Calculated properties

| Formula | Symmetry | System | Functional | Remark | Result | experiment |
|---|---|---|---|---|---|---|
| cubic CdS | F-43m, #216 | (111)-plane biaxial strain: +3% | TPSS | - | V/N 27 Å³ per atom | unstrained CdS (F-43m): volume = 24.81 Å³/atom (diffraction) |
| KNi2PBr | I4mm, #107 | under 1 GPa pressure | DFT (PBE) | - | volumetric change -2.314 % | - |
| LiCuBi | F-43m | - | vdW-DF-cx | - | D(E) averaged from about 0.2 eV below to about 0.2 eV above E_F 0.458 states/eV per atom; mean carrier speed at the Fermi energy 7.291 10⁵ m/s | - |
| MnNiPI | P3m1, #156 | - | r2SCAN meta-GGA | doubtful | magnetic moment per atom 0.8 μB per atom | - |
| monoclinic Li2ZrO3 | C2/c | +0.5% biaxial strain in the (001) plane | DFT (PBE) | - | m_e* 0.78 mₑ | - |
| RbLiCu2Te2 | P-3m1 | - | WC | - | E_form -0.5 eV atom⁻¹ | - |
| antifluorite Rh2P | - | - | MACE-MPA-0 (machine-learned potential) | - | incompressibility 234 GPa | - |
| Ag5F3I2 | Immm, #71 | under 1.5 GPa pressure | PBE+D3(BJ) | - | unit cell dimension a 3.966 Å; b-axis lattice constant 5.357 Å; c-axis lattice parameter 17.71 Å; calculated density 7.503 g/cm^3; mean nearest-neighbor separation 2.503 Å; distance from fluorine to the closest atom in its first coordination shell 2.342 Å | - |
| Zn2SiGeP4 | Pc | - | MACE-MPA-0 (machine-learned potential) | - | lowest q = 0 optical phonon frequency ν_opt (minus sign if imaginary) 77.95 cm⁻¹ | - |
| AlGaAs2 | Pmc21, #26 | - | SevenNet-l3i5 (machine-learned potential) | - | ΔE vs. Pm order -0.437 meV atom⁻¹ | - |
| BaCa2F6 | P-3m1, #164 | 33% unlike-species pairs, P3m1 ordering | DFT (PBEsol) | - | calculated density 3.989 g/cm^3; mean nearest-neighbor separation 2.357 Å; unit cell dimension a 4.035 Å; c-axis lattice parameter 19.57 Å | - |
| Au2Cl3 | R-3c, #167 | - | r2SCAN meta-GGA | - | D(E) averaged from about 0.2 eV below to about 0.2 eV above E_F 0.846 states/eV per atom | - |
| rhombohedral MoS2 | - | [11-20] axis strained uniaxially by +1.6% | HSE06 hybrid DFT | - | computed smallest direct gap 2.166 eV | - |
| BaCO3 | C2/m | - | SCAN | doubtful: it includes the strain energy of another functional's geometry | energy relative to the Pnma phase 33.63 meV atom⁻¹ | - |
| Pt4SSe7 | P3m1 | - | rev-vdW-DF2 | - | computed band gap 0.0 eV | - |
| Cu2O | Pn-3m | +1.5% biaxial strain in the (001) plane | DFT-LDA | - | computed smallest direct gap 0.502 eV | unstrained Cu2O (cuprite, Pn-3m): band gap = 2.2 eV |